Computed values

Ir2 Ni1 in No. 71 by r2SCAN meta-GGA → cell volume per atom 13.0 A^3/atom
Ni3Pt2Sn4 in P3m1 by r2SCAN meta-GGA → cell volume per atom 17.4 A^3/atom
NaBi3Se5 in C2/m by r2SCAN+rVV10 → cell volume per atom 28.2 A^3/atom
NbGa31Sb8As24 in R3m by r2SCAN+rVV10 → cell volume per atom 24.1 A^3/atom
Nb1 Tc2 Ti1 in No. 225 by r2SCAN meta-GGA → cell volume per atom 15.4 A^3/atom
B2 Bi4 O9 in No. 14 by r2SCAN meta-GGA → cell volume per atom 13.7 A^3/atom; vs measured: volume 13.55 Å³/atom (diffraction)
clinobarylite (BaBe2Si2O7) by r2SCAN+rVV10 → cell volume per atom 11.0 A^3/atom; vs measured: volume 11.17 Å³/atom (diffraction)
wurtz-stannite Ag2CdGeS4 by HSE06 hybrid DFT → cell volume per atom 23.3 A^3/atom
C3 K5 N6 in No. 229 by r2SCAN meta-GGA → cell volume per atom 18.0 A^3/atom
Ca1 Nb1 O4 in No. 2 by r2SCAN meta-GGA → cell volume per atom 14.1 A^3/atom
ordered Mg0.125Zn1.875SiO4 in No. 5 by r2SCANh → cell volume per atom 11.2 A^3/atom
Al6 Fe5 in No. 139 by r2SCAN meta-GGA → cell volume per atom 12.3 A^3/atom
Ge1 Sb31 Sc32 in No. 229 by r2SCAN meta-GGA → cell volume per atom 23.6 A^3/atom
CaAg4MgS4 in P-3m1 by r2SCAN meta-GGA → cell volume per atom 19.8 A^3/atom
Cu2 Mo1 O4 in No. 2, without spin polarization by r2SCAN meta-GGA → cell volume per atom 13.1 A^3/atom
Hg2 Mo2 O7 in No. 2 by HSE06 hybrid DFT → cell volume per atom 15.9 A^3/atom